DFT results

| formula | symmetry | case | theory | volume [Å³ per atom] | measured |
|---|---|---|---|---|---|
| lautite (CuAsS) | - | (010) in-plane biaxial strain of -0.5% | PBE | 20.0 | unstrained CuAsS (Pnma): volume 19.35 Å³/atom (298 K, diffraction) |
| WMoN2 | C2/m | - | PBEsol | 9.9 | - |
| CoPdAgIn | F-43m | pressurized to 4 GPa | PBEsol | 15.1 | - |
| HfMoN2 | P-6m2 | - | PET-OMAD-S (machine-learned potential) | 10.5 | - |
| C2SiN4 | Imma | - | PBEsol | 7.0 | - |
| WBiF | P-6m2 | pressurized to 1 GPa | rev-vdW-DF2 | 18.6 | - |
| GeS | F-43m | - | rev-vdW-DF2 | 27.8 | GeS (Pnma): volume 20.48 Å³/atom (diffraction) |
| Pb2SnTiO6 | R3m | (0001) in-plane biaxial strain of +1% | PBE | 13.7 | - |
| Li2NiIn | F-43m | (111) in-plane biaxial strain of +1.2% | LDA | 14.0 | - |
| cubic perovskite BaRuO3 | Pm-3m | - | PBE | 13.3 | BaRuO3 (R-3m): volume 13.78 Å³/atom (diffraction) |
| CrMn2GaN | P4/mmm | (001) in-plane biaxial strain of -2% | PET-OMat-S (machine-learned potential) | 10.7 | - |
| NbRuC | P-62m | - | PET-MAD-S 1.6 (machine-learned potential) | 11.8 | - |